BaNaTeF (P4/nmm, #129)
functional: PBEsol
formation energy: -2.3 eV per atom

CaHgC₄N₄S₄ (I-4, #82)
functional: r2SCAN+SOC
formation energy: -0.2 eV per atom

LiIrS2 (R-3m)
functional: r2SCAN
formation energy: -0.8 eV per atom

Nb₄Si₃GeSe₄ (I-42m, #121)
functional: r2SCAN+D3(BJ)
formation energy: -0.7 eV per atom

Zn2AlBiO6 (R3)
functional: RPA@r2SCAN
formation energy: -1.8 eV per atom

L12 InAg₃
functional: MS2
formation energy: -0.1 eV per atom

Al₂In₂N₃P (P3m1, #156)
functional: r2SCAN
formation energy: -0.5 eV per atom

geikielite (TiMgO₃)
functional: MACE-MPA-0 (machine-learned potential)
formation energy: -3.1 eV per atom
observed: formation enthalpy = -1570 kJ/mol (298 K, Kubaschewski's thermochemical tables)

AlLiNa₂I₄ (I4/mmm, #139)
functional: HSE06
formation energy: -1.1 eV per atom

GaNi₂Cu₂Zr (Imm2, #44)
functional: PBEsol
formation energy: -0.3 eV per atom

ZnHg₂PbTe₄ (Pmm2, #25)
functional: MACE-MPA-0 (machine-learned potential)
formation energy: -0.3 eV per atom

ZrRu4Al3 (P4/mmm)
functional: LDA
formation energy: -0.7 eV per atom

SbB₃O₆ (C2, #5)
functional: LDA
formation energy: -2.4 eV per atom

Zn₃HgSn₂Te₆ (P3m1, #156)
functional: HSE06
formation energy: -0.3 eV per atom

ScTiN (P-6m2)
functional: r2SCAN+D3(BJ)-ATM
formation energy: -1.3 eV per atom

Pd₂CaRaO₆ (P3m1, #156)
functional: PBEsol
formation energy: -1.4 eV per atom

chalcopyrite AlAgS₂ (I-42d, #122)
functional: PET-MAD-S 1.6+D3(BJ) (machine-learned potential)
formation energy: -1.0 eV per atom

InCs₄F₅ (I4, #79)
functional: HSE06
remark: doubtful: it includes the strain energy of another functional's geometry
formation energy: -2.5 eV per atom

ZnNbHf₂ (P4/mmm, #123)
functional: MS-B86bl
formation energy: -0.1 eV per atom

AlGaIn₂Sb₄ (I-4, #82)
functional: LDA
remark: doubtful: it includes the strain energy of another functional's geometry
formation energy: -0.1 eV per atom

LaNiCuGa (R3m)
functional: rev-vdW-DF2
remark: doubtful: it includes the strain energy of another functional's geometry
formation energy: -0.4 eV per atom

In₃RuIr₂Mg₃ (P-62m, #189)
functional: PBEsol
formation energy: -0.1 eV per atom

Sb₂O₂Se (I4/mmm, #139)
functional: MACE-MPA-0 (machine-learned potential)
formation energy: -1.0 eV per atom

CaO₂ (C2/c, #15)
functional: r2SCAN+D3(BJ)-ATM
formation energy: -2.2 eV per atom
observed: CaO2 (tetragonal, I4/mmm): formation enthalpy = -659 kJ/mol, or -2.28 eV/atom